## dilead trioxide in P2₁/c
r2SCAN results
volume: 15.6 Å³/atom
expt.: volume 15.28 Å³/atom (diffraction)

## barium neodymium gallium oxide (BaNdGaO₄) in P2₁2₁2₁, vanadium-for-gallium substitution
r2SCAN with HSE06 band edges results
unpaired electrons (charge +2): 0.00
unpaired electrons (charge +1): 1
unpaired electrons (charge 0): 2
unpaired electrons (charge -2): 2
unpaired electrons (charge -3): 3
unpaired electrons (charge -4): 4

## InN₀.₉₃₃P₀.₀₆₇ in P6₃mc, random solid solution
r2SCAN results
mean nearest neighbour distances (In–N): 2.17 Å
mean nearest neighbour distances (In–P): 2.45 Å

## ordered Ga₀.₇₅Al₀.₂₅P in I-42m, gallium monovacancy (VGa), Wyckoff position 4d (0, 0.5, 0.25), growth conditions most favorable for the defect
r2SCAN with HSE06 band edges results
formation energy with Fermi level at valence band top (charge +3): 1.55 eV
formation energy with Fermi level at valence band top (charge +2): 2.15 eV
formation energy with Fermi level at valence band top (charge +1): 2.49 eV
formation energy with Fermi level at valence band top (charge 0): 3.85 eV
formation energy with Fermi level at valence band top (charge -1): 4.66 eV
formation energy with Fermi level at valence band top (charge -2): 5.48 eV